Simulation summary

Crystal & Space group & Case & Method & Remark & Result & measured \\
\hline
Mn$_2$PtCu & F$\bar{4}$3m & - & DFT-PBE & not the ground state; doubtful & density of states within about 0.2 eV of the Fermi level 0.563 states/eV per atom; spin polarisation near the Fermi level 36.24 % & - \\
Al$_4$Sb$_3$As & P$\bar{4}$3m & - & LAK & - & calculated band gap 1.26 eV & - \\
PdPt$_2$ & P$\bar{3}$m1 & - & PW91 & - & density of states within about 0.2 eV of the Fermi level 1.884 states/eV per atom; mean Fermi velocity 3.354 10⁵ m/s & - \\
ZnBe$_3$O$_4$ & Amm2 & under uniaxial strain of +1.5% in the [010] direction & MACE-MPA-0 (machine-learned potential) & without LO-TO splitting & highest zone-center phonon frequency 871 cm-1 & - \\
HfW$_2$S$_4$Se$_2$ & Cm & - & PBE+D3(BJ) & - & volume 19.4 Å³/atom & - \\
Mg$_2$AsI & R3m & under uniaxial strain of +3% in the [11$\bar{2}$0] direction & DFT-PBEsol & without LO-TO splitting & highest zone-center phonon frequency 342 cm-1 & - \\
LiLaW$_2$O$_8$ (lithium lanthanum tungstate) & I$\bar{4}$ & biaxially strained by -1% in the (001) plane & DFT-PBEsol & - & lattice constant a 5.244 Å; lattice constant c 11.34 Å; density 6.831 g/cm³; mean distance to the nearest neighbour 1.906 Å; shortest distance from W to its first shell of neighbours 1.798 Å; longest distance from W to its first shell of neighbours 1.802 Å & - \\
4H-SiC & P63mc & - & vdW-DF-C09 & - & volume 10.6 Å³/atom & SiC (24-layer polytype, R3m): volume 10.37 Å³/atom (diffraction) \\
galena (PbS) & Fm-3m & - & optB88-vdW & - & volume 27.4 Å³/atom & volume 25.98 Å³/atom (200 K, diffraction) \\
Cd5S2Se2Te & I4mm & - & DFT-PBEsol & - & volume 22.5 Å³/atom & - \\
AuCl (gold(I) chloride) & P6$_3$mc & - & PBE+D3 & doubtful: the gap is so narrow that the bands may be crossed or inverted & calculated smallest direct gap 0.195 eV & - \\
BAl$_3$Sb$_4$ & Pmm2 & pressure: 3 GPa & optB88-vdW & - & calculated band gap 0.00 eV & - \\
TaNbBi2 & Imm2 & - & DFT-PBEsol & - & volume 22.4 Å³/atom & - \\
ZnSiO$_3$ (zinc metasilicate) & Ibam & under uniaxial strain of +0.5% in the [010] direction & DFT-PBEsol & - & mean electron effective mass 0.46 m_e & - \\
GeAs$_2$S$_2$Te$_2$ & Imm2 & - & MACE-MPA-0 (machine-learned potential) & - & volume 25.4 Å³/atom & - \\
InGaO3 & Cm & - & SevenNet-l3i5+D3(BJ) (machine-learned potential) & - & formation energy -1.69 eV/atom & - \\